Calculated properties

[rev-vdW-DF2] InNbS3 (P21/m): volume per atom = 19.8 A^3/atom
[GGA-PBEsol] Ba2ScBiHf2O9 (Cmmm): volume per atom = 13.9 A^3/atom
[HSE] PtZn (Pmmn): volume per atom = 14.7 A^3/atom [experiment: PtZn (P4/mmm): volume 14.40 Å³/atom (diffraction)]
[PET-OMat-S (machine-learned potential)] La3Rh2ZnGa2 (Amm2): volume per atom = 23.5 A^3/atom
[r²SCAN] Zr6RuCd2 (P-62m): volume per atom = 21.7 A^3/atom
[GGA-PBEsol] Sn4SSe2Te (I-4m2): volume per atom = 27.0 A^3/atom
[PET-OMAD-S (machine-learned potential)] In3B2SbAs4 (Imm2), -3.6% uniaxial strain along [100]: volume per atom = 22.3 A^3/atom
[PET-OMat-S (machine-learned potential)] stannite Cu2ZnSiTe4 (I-42m), +1.5% biaxial strain in the (110) plane: volume per atom = 27.8 A^3/atom
[r²SCAN] CoNi2Se4 (C2/m): volume per atom = 16.3 A^3/atom
[r2SCAN+D3(BJ)] TiS2 (Pa-3): volume per atom = 17.7 A^3/atom [experiment: TiS2 (C2/m): volume 39.12 Å³/atom (diffraction)]
[r²SCAN] Mo5Cu2 (C2/m): volume per atom = 14.7 A^3/atom
[HSE] uranium antimonide (Fm-3m): volume per atom = 32.5 A^3/atom [experiment: volume 29.66 Å³/atom (diffraction)]